Calculated properties

## GeSiO4 in P21/c, (001)-oriented surface, t_film = 9.3 Å
DFT-LDA results
electron affinity (EA): 4.90 eV

## Sb4Se3Te3 in Pm, two-dimensional (2D) nanosheet, 1-layer slab
PBE+D3(BJ) results
electron affinity (EA): 4.15 eV

## YAlO3 (yttrium monoaluminate) in R-3c, (11-20)-oriented surface, t_film = 10.6 Å
r2SCAN meta-GGA results
electron affinity (EA): 2.03 eV

## half-Heusler ScAuSn in F-43m, (110)-oriented surface, t_film = 4.5 Å
DFT (PBEsol) results
electron affinity (EA): 3.82 eV

## Sn2S3Se in Cm, two-dimensional (2D) nanosheet, 2-layer
r2SCAN+D3(BJ) results
remark: doubtful
electron affinity (EA): 5.10 eV

## BAlAsSb in R3m, (11-20)-oriented surface, t_film = 3.9 Å
r2SCAN meta-GGA results
electron affinity (EA): 3.97 eV

## Pb2Si3C5 in C2, (100)-oriented surface, t_film = 3.7 Å
HSE06@PBE results
electron affinity (EA): 3.45 eV

## alpha-cristobalite GeO2 in P41212, (001) surface, 11.0 Å film
DFT-LDA results
electron affinity (EA): 5.73 eV

## ZnSiN2 in R-3m, (11-20) surface, 5.7 Å film
DFT (PBE) results
electron affinity (EA): 4.28 eV

## WS2 (tungsten(IV) sulfide) in P63/mmc, two-dimensional (2D) nanosheet, 2-layer
DFT-LDA results
electron affinity (EA): 3.82 eV
experimental value: WS2 (R3m): electron affinity 3.62 eV (film, 1 layer, inverse photoemission with UPS)

## HfSn2S6 in C2/m, two-dimensional (2D) nanosheet, 2-layer
DFT-LDA results
electron affinity (EA): 5.96 eV

## chalcopyrite CuGaTe2 in I-42d, (110) surface, 4.2 Å film
WC results
electron affinity (EA): 3.61 eV

## Na2PtH6 in Fm-3m, (110)-oriented surface, t_film = 10.2 Å
DFT (PBEsol) results
electron affinity (EA): 2.59 eV

## InGaSe2 in P3m1, two-dimensional (2D) nanosheet, 2-layer
HSE06+D3(BJ) results
electron affinity (EA): 4.27 eV

## zincblende indium monoantimonide in F-43m, (110)-oriented surface, t_film = 11.5 Å
LAK results
electron affinity (EA): 3.81 eV
experimental value: electron affinity 4.59 eV (single crystal, (110) face, photoelectric threshold minus gap)

## monoclinic NaOH in P21/m, (010) surface, 8.4 Å film
DFT (PBEsol) results
electron affinity (EA): 1.48 eV

## alpha-CdSO4 in Pmn21, (100) surface, 13.0 Å film
r2SCAN+rVV10 results
electron affinity (EA): 4.31 eV

## beta-gallium monosulfide, two-dimensional (2D) nanosheet, 4-layer
DFT-LDA results
electron affinity (EA): 4.26 eV

## Hg5Se4Te in I-4m2, (100) surface, 6.6 Å film
DFT-LDA results
electron affinity (EA): 4.70 eV

## TiGeO4 in P21/c, (001)-oriented surface, t_film = 7.4 Å
TPSS results
electron affinity (EA): 4.57 eV

## GaAl2As3, (010) thin film, approximately 12 Å thick, {110} in cubic notation
DFT (PBE) results
electron affinity (EA): 4.08 eV

## BaCdAsF in P4/nmm, (100)-oriented surface, t_film = 6.6 Å
r2SCAN meta-GGA results
electron affinity (EA): 2.71 eV

## Ga3AlSb4 in Cm, (010)-oriented surface, t_film = 10.8 Å
DFT (PBEsol) results
electron affinity (EA): 4.15 eV

## Ruddlesden-Popper Ba2PbO4 in I4/mmm, (001) surface, 19.9 Å film
WC results
electron affinity (EA): 2.69 eV

## zincblende aluminium arsenide, (110)-oriented surface, t_film = 6.0 Å
HSE06 hybrid DFT results
electron affinity (EA): 4.82 eV
experimental value: AlAs (zincblende, F-43m): electron affinity 3.5 eV (298 K)

## Si2CGe in Pmn21, (100) surface, 10.1 Å film
revPBE results
electron affinity (EA): 4.38 eV

## CuInO2 (copper indium oxide) in R3m, (11-20)-oriented surface, t_film = 3.4 Å
DFT (PBEsol) results
electron affinity (EA): 4.33 eV

## M'-type yttrium orthotantalate, (010)-oriented surface, t_film = 5.5 Å
DFT (PBE) results
electron affinity (EA): 2.96 eV

## wurtzite zinc monoselenide, (10-10)-oriented surface, t_film = 6.9 Å
HSE06@PBE results
electron affinity (EA): 3.46 eV
experimental value: ZnSe (F-43m): electron affinity 3.9 eV

## MgPbO2 in P4mm, two-dimensional (2D) nanosheet, 4-layer
r2SCAN+rVV10 results
remark: doubtful
electron affinity (EA): 2.22 eV

## antifluorite Li2Te in Fm-3m, (311) surface, 11.8 Å film
r2SCAN+D3(BJ) results
electron affinity (EA): 2.21 eV

## CdHgBeTe3 in P3m1, (11-20)-oriented surface, t_film = 6.7 Å
DFT (PBE) results
electron affinity (EA): 3.92 eV